Calculated properties

## ThFeBr6 (P-1, no. 2)
r2SCAN+U results
density: 4.96 g/cm^3
energy above the lowest-energy combination of other phases: 69 meV per atom

## MoLi4O5 (I4, no. 79)
r2SCANh results
calculated E_g: 4.24 eV

## Fe2LaSi2 (I4/mmm, no. 139)
r²SCAN results
density: 5.94 g/cm^3
E_coh: 5.00 eV atom⁻¹

## AuAgMn4 (P4/mmm, no. 123)
r²SCAN results
density: 9.27 g/cm^3
E_coh: 3.39 eV atom⁻¹
electronic DOS g(E_F): 0.25 per eV per atom

## HgAg2Pd3Te2 (Pmma, no. 51)
PBEsol, fully quasi-harmonic results
mean linear thermal expansion coefficient at room temperature (full QHA, PBEsol): 17.0 ppm/K

## FeBaO3 (I4/mcm, no. 140)
r2SCAN+U results
mean atomic volume: 12.5 A^3/atom
expt.: FeBaO3 (R3m): volume = 13.08 Å³/atom (293 K, diffraction)

## UK2O4 (I4/mmm, no. 139)
r²SCAN results
calculated E_g: 2.24 eV

## IrK2O4 (I4/mmm, no. 139)
r²SCAN results
ΔH_f: -1.22 eV atom⁻¹

## Ag6Cr2O9 (P-3m1)
r²SCAN results
density: 6.03 g/cm^3
energy above the lowest-energy combination of other phases: 40 meV per atom
E_coh: 3.88 eV atom⁻¹

## MgS2O7 (P21, no. 4)
GGA-PBE results
mean atomic volume: 14.2 A^3/atom

## Hf4FeP (P4/mcc)
r²SCAN results
mean atomic volume: 18.1 A^3/atom

## GaV2C MAX phase
PBEsol, fully quasi-harmonic results
mean linear thermal expansion coefficient at room temperature (full QHA, PBEsol): 7.4 ppm/K

## CuSrSi (P63/mmc, no. 194)
r²SCAN results
calculated E_g: 0.00 eV

## Mn3KO6 (Cm, no. 8)
r2SCAN+U results
density: 3.53 g/cm^3
energy above the lowest-energy combination of other phases: 8 meV per atom

## Li3ScO3 (P-31m)
r²SCAN results
ΔH_f: -2.60 eV atom⁻¹

## ordered Hg0.5Cd0.5O (Cm, no. 8)
r²SCAN results
density: 9.05 g/cm^3
energy above the lowest-energy combination of other phases: 14 meV per atom
E_coh: 2.64 eV atom⁻¹

## PbAgTe2 (Fd-3m, no. 227)
r2SCAN+rVV10 results
ΔH_f: -0.21 eV atom⁻¹

## NaLaO2 (I41/amd)
r2SCAN+rVV10 results
calculated band gap volume deformation potential: -8.21 eV
bandgap shift per unit pressure: 107.6 meV per GPa
calculated dE_g^dir/d ln V: -8.21 eV

## CuFeCl4 (Cmcm)
r2SCAN+rVV10 results
magnetization M: 0.00 μB/atom

## α-TiCl3
r2SCAN+rVV10 results
ΔH_f: -1.98 eV atom⁻¹
expt.: formation enthalpy = -721.3 kJ/mol (α, 298 K)

## Fe4Bi3LaO12 (Pm, no. 6)
r²SCAN results
magnetization M: 0.00 μB/atom

## KBF4 (I41/a, no. 88)
r2SCAN0 results
ΔH_f: -3.33 eV atom⁻¹
expt.: KBF4 (Pnma): formation enthalpy = -1881.5 kJ/mol (298 K)

## Fe2Cs3O3F3 (Cm, no. 8)
r2SCAN+U results
calculated minimum vertical gap between the valence and conduction bands: 3.52 eV

## In2MgPo4 (I-42m, no. 121)
r2SCAN+rVV10 results
density: 6.86 g/cm^3
energy above the lowest-energy combination of other phases: -10 meV per atom
E_coh: 2.82 eV atom⁻¹

## FeNaS2 (I-42d, no. 122)
r2SCAN linear response results
energy width of the spin-wave dispersion from a linear-response (LR) calculation: 191 meV
θ_CW (linear response): -1436 K
spin-wave speed c from linear-response exchange parameters: 70.7 km/s
molecular-field Néel point from a linear-response calculation: 1559 K

## Be3Ni2Gd (P6/mmm, no. 191)
r²SCAN results
mean atomic volume: 12.4 A^3/atom

## Bi2O2Se (I4/mmm, no. 139)
r2SCAN+rVV10 results
magnetization M: 0.00 μB/atom

## Be9Co2Si (P-4m2, no. 115)
r²SCAN results
ΔH_f: -0.22 eV atom⁻¹

## UScTe3 (Cmcm, no. 63)
GGA-PBE results
max. atomic moment: 2.57 Bohr magnetons
saturation magnetisation μ_0M_s: 0.00 T
FM stabilisation energy against the most favourable competing order: -13 meV per magnetic atom

## Ca2SiB7 (Cmmm, no. 65)
r²SCAN results
ΔH_f: -0.48 eV atom⁻¹

## LaSr3P3 (R3c, no. 161)
r²SCAN results
mean atomic volume: 28.1 A^3/atom

## EuSr3O4 (Pm-3m, no. 221)
r2SCAN+U, with Eu²⁺ and U = 5 eV results
bottom of the unoccupied 4f states (r2SCAN+U): 12.5 eV
r2SCAN+U energy of the highest occupied 4f state: 1.9 eV